First-principles data

| Compound | Space group | System | Functional | Remark | Result | observed |
|---|---|---|---|---|---|---|
| Ni₆BGa₂ | P6̄2m, No. 189 | - | r²SCAN | - | E_form -0.29 eV atom⁻¹ | - |
| Cs₄LiAgV₂O₈ | Cm, No. 8 | - | PBEsol | - | shortest Li nearest-neighbour distance 1.933 Å; distance from Li to its farthest first-shell neighbor 2.058 Å | - |
| Al₂B₂N₃P | R3m, No. 160 | - | LDA | - | calculated bandgap energy 0.00 eV | - |
| ScZnAlO₄ | R3m, No. 160 | - | MACE-MPA-0 (machine-learned potential) | without LO-TO splitting | highest optical phonon frequency at Γ 665 1/cm | - |
| V₆GaAl₅ | C2/m, No. 12 | - | PET-OMAD-S (machine-learned potential) | doubtful: it relaxed to a cell whose proportions differ from the given one's by over 8% | G_Hill 53.21 GPa; Hill-averaged Young's modulus 142.7 GPa | - |
| TiNiGe₂Si₂ | C2, No. 5 | - | LDA | - | density of states N(E) averaged over approximately E_F ± 0.2 eV 0.528 states/eV per atom | - |
| Ge₃Si₃N₈ | C2, No. 5 | ε_biax = -1% in the (010) plane | PBE | doubtful | harmonic average of the effective mass of holes over crystal directions 1.401 mₑ | - |
| GeHfO4 | P63mc | P3m1 order with 100% unlike pairs | r²SCAN | - | cell volume per atom 25.2 A^3/atom | GeHfO4 (I41/a): volume 10.34 Å³/atom (diffraction) |
| Co₅AuSn₂ | Amm2, No. 38 | fixed Pd₅AuSn₂ cell | PBEsol | - | density of states N(E) averaged over approximately E_F ± 0.2 eV 1.584 states/eV per atom; spin polarization P close to the Fermi level -70.13 %; maximum atom-resolved spin moment 1.855 μB | - |
| TaCoCr | P3m1 | - | AM05 | - | density of states N(E) averaged over approximately E_F ± 0.2 eV 0.984 states/eV per atom; avg. Fermi velocity v_F 2.535 10⁵ m/s; spin polarization P close to the Fermi level 1.55 %; maximum atom-resolved spin moment 1.538 μB | - |
| WMoS₄ | P6̄m2, No. 187 | - | HSE06@PBE | - | calculated bandgap energy 1.41 eV | WMoS4 (alloy, P63/mmc): band gap 1.4 eV (photoluminescence at ambient conditions) |
| WMo₃S₈ | Cm, No. 8 | - | PBE+D3(BJ) | doubtful | m_e* 0.61 mₑ | - |
| HfZr₂TiN₄ | Cm, No. 8 | - | r²SCAN | doubtful: it includes the strain energy of another functional's geometry | E_form -1.89 eV atom⁻¹ | - |
| CoRhAl | P3m1, No. 156 | - | PBEsol | - | density of states N(E) averaged over approximately E_F ± 0.2 eV 0.881 states/eV per atom; avg. Fermi velocity v_F 2.944 10⁵ m/s; spin polarization P close to the Fermi level -35.57 %; maximum atom-resolved spin moment 0.990 μB | - |
| H₂Mg₂SiO₅ | Imm2, No. 44 | ε_biax = +2% in the (001) plane | SCAN | - | harmonic average of the effective mass of holes over crystal directions 6.223 mₑ | - |
| fcc Ag | - | uniaxial strain ε = -1% along [001] | SCC-DFTB (tight binding) | - | density of states N(E) averaged over approximately E_F ± 0.2 eV 0.337 states/eV per atom; avg. Fermi velocity v_F 11.67 10⁵ m/s; strain energy E_s 0.105 meV per atom; uniaxial stress (+ tensile, − compressive) -0.199 GPa | - |
| TaNbP₂ | Pmm2, No. 25 | uniaxial strain ε = +1% along [100] | PBE | - | density of states N(E) averaged over approximately E_F ± 0.2 eV 0.185 states/eV per atom | - |
| AuCu3Sn4 | P2/m | at 1.5 GPa | PBE | - | cell volume per atom 20.1 A^3/atom | - |
| Co₂B | I4/mcm, No. 140 | - | PBE | - | cell volume per atom 8.7 A^3/atom | volume 8.85 Å³/atom (diffraction) |
| Ti4VCN4 | Immm | - | r²SCAN | - | distance from Ti to its farthest first-shell neighbor 2.149 Å | - |
| Ga₄NSb₃ | P4̄m2, No. 115 | - | LDA | - | density of states N(E) averaged over approximately E_F ± 0.2 eV 0.212 states/eV per atom | - |
| TiHf₂Si₆ | C222, No. 21 | - | PBE | - | density of states N(E) averaged over approximately E_F ± 0.2 eV 0.380 states/eV per atom | - |
| rock salt TiC | Fm3̄m, No. 225 | - | SevenNet-l3i5 (machine-learned potential) | - | E_form -0.91 eV atom⁻¹ | formation enthalpy -184.1 kJ/mol (298.15 K, oxygen bomb calorimetry) |
| Pb2ZrSnO6 | Amm2 | on the lattice of Pb2TiSnO6 | PBEsol | - | average nearest-neighbour interatomic distance 2.091 Å; ⟨d_NN⟩ (Zr site, 6-fold coordination) 2.042 Å | - |
| ScAl2 | Fd-3m | on the lattice of YAl2 | PBEsol | - | density of states N(E) averaged over approximately E_F ± 0.2 eV 0.638 states/eV per atom | - |
| Mg2Pb | Fm-3m | - | PBE | - | cell volume per atom 29.2 A^3/atom | volume 26.38 Å³/atom (293 K, diffraction) |
| TiO2(B) | C2/m | +1.5% biaxial strain in the (100) plane, other dimensions held | MACE-MPA-0 (machine-learned potential) | - | strain energy E_s 6.204 meV per atom; average in-plane normal stress (+ tensile, − compressive) 5.175 GPa | - |
| Zn₂HfSnO₆ | R3, No. 146 | - | SevenNet-l3i5 (machine-learned potential) | - | lowest zone-centre optic mode frequency (negative when imaginary) 66.65 1/cm | - |
| Hg₂STe | P3m1, No. 156 | uniaxial strain ε = +2% along [0001] | PW91 | - | strain energy E_s 2.094 meV per atom; uniaxial stress (+ tensile, − compressive) 1.106 GPa | - |
| SiGeO₄ | I4₁md, No. 109 | uniaxial strain ε = +1% along [001] | rigid-ion Morse (force field) | - | cell volume per atom 8.9 A^3/atom | - |
| Pt2AuAg | P2/m | - | revPBE | - | E_form -0.01 eV atom⁻¹ | - |
| In₅Sb₃As₂ | I4̄m2, No. 119 | - | PBE | - | E_form -0.15 eV atom⁻¹ | - |